Simulation summary

1. trigonal CaCuF₆Ni [P3̄1c]: PBE+U mean atomic volume 13.2 Å3/atom
2. hexagonal CdNaP [P6₃mc]: DFT (PBE) Voigt–Reuss–Hill shear modulus 13.05 GPa, Young's modulus (Voigt–Reuss–Hill average) 34.05 GPa, elastic constant C11 90.81 GPa, elastic constant C12 42.66 GPa, elastic constant C13 4.87 GPa
3. trigonal Al₂NP [P3m1], uniaxial [11̄00] strain of +1.2%: DFT (PBE) (remark: doubtful: the k-mesh, or the interpolation on it, may be too coarse; without LO-TO splitting) ω_max(Γ) 631 1/cm
4. Ta2O5 [Cmmm], +2.4% uniaxial strain along [010]: DFT (PBEsol) mean atomic volume 14.0 Å3/atom; vs observed: unstrained Ta2O5 (Pmmm): volume = 12.73 Å³/atom (diffraction)